Computed values

| Formula | Space group | System | Method | Remark | Result | experiment |
|---|---|---|---|---|---|---|
| cubic Be₄SiN₄ | P-43m | - | r²SCAN | - | bulk modulus 250 GPa | - |
| monoclinic ZrRuF₈ | P2₁/c | - | r2SCAN+rVV10 | - | calculated band gap 1.35 eV | - |
| Ca5CdNiSe7 | R3m | - | HSE | - | calculated band gap 2.16 eV | - |
| trigonal SrZr(BO₃)₂ | P-31c | - | DD-r2SCANH with spin-orbit coupling | - | calculated band gap 8.23 eV | - |
| triclinic WSe₅ | P1 | - | r2SCAN+rVV10 | - | energy of formation -0.27 eV/atom | - |
| monoclinic MnCoAsF | P2₁/c | - | r2SCAN+rVV10 | the magnetic order is undecided | largest atomic moment 4.22 μB; magnetisation 0.00 T; size of the spin polarisation at Fermi level 0.00 %; lead of parallel spins over the best other order -32 meV per magnetic atom | - |
| Ag2CoGe2Te5 | P21/c | - | r2SCAN+rVV10 | - | density 7.10 g/cm³; energy above competing phases 54 meV/atom; cohesive energy 3.25 eV/atom; states at Fermi level 0.08 per eV per atom | - |
| NaAlTe2 | I-42d | (101) surface | r²SCAN | - | surface energy 0.32 J/m2 | - |
| trigonal Sr₂YMn₂FeO₉ | P-3c1 | - | HSE | - | largest atomic moment 3.95 μB; magnetisation 0.00 T; lead of parallel spins over the best other order -3 meV per magnetic atom | - |
| rhombohedral NaOsO₃ | R-3 | - | HSE | - | largest atomic moment 1.34 μB; magnetisation 0.00 T; lead of parallel spins over the best other order -167 meV per magnetic atom | NaOsO3 (Pnma): ordered moment = 1 μB (for Os, by neutrons and x-rays) |
| trigonal NaFeCuAsTe | P3m1 | - | r²SCAN | - | energy of formation -0.33 eV/atom | - |
| TiV2Mn4Ga | I4/mmm | - | r²SCAN | - | calculated band gap 0.00 eV | - |
| cubic V₇Sn | Im-3m | - | r²SCAN | - | net moment 0.00 μB/atom | - |
| Sr4O2(SO4)S | P1 | - | r²SCAN | - | density 4.01 g/cm³; energy above competing phases 77 meV/atom; cohesive energy 5.05 eV/atom | - |
| monoclinic Sc₂SiSe₅ | C2/m | - | r2SCAN+rVV10 | - | calculated band gap 1.05 eV | - |
| ScCr2Zn | P1 | - | r²SCAN | - | volume 16.2 Å³/atom | - |
| tetragonal Ca₂SnS₄ | I-42m | - | TASK | - | calculated excess of the least direct gap over the band gap in TASK 0.16 eV | - |
| Ti5V2N8 | C2/m | - | r2SCAN-L | - | largest atomic moment 0.77 μB; magnetisation 0.00 T; size of the spin polarisation at Fermi level 0.00 %; lead of parallel spins over the best other order -16 meV per magnetic atom | - |
| tetragonal IrOs₂O₆ | P4₂/mnm | - | GGA-PBEsol | - | volume 10.5 Å³/atom | - |
| hexagonal WCu₃As₄ | P6₃/mmc | - | r2SCAN+rVV10 | - | net moment 0.00 μB/atom | - |
| Mg2Hf3Ta2N8H2 | R-3m | - | r²SCAN | - | density 9.88 g/cm³; energy above competing phases 84 meV/atom; cohesive energy 6.14 eV/atom | - |
| trigonal Cr₂N | P-31m | (21-31)-oriented surface | r²SCAN | - | surface energy 1.95 J/m2 | - |
| orthorhombic GeRu₂O₅ | Cmc2₁ | - | r²SCAN | - | energy of formation -1.26 eV/atom | - |
| monoclinic Sn₂SiO₆ | P2₁ | - | r2SCAN+rVV10 | - | density 5.72 g/cm³; energy above competing phases 73 meV/atom; cohesive energy 5.45 eV/atom | - |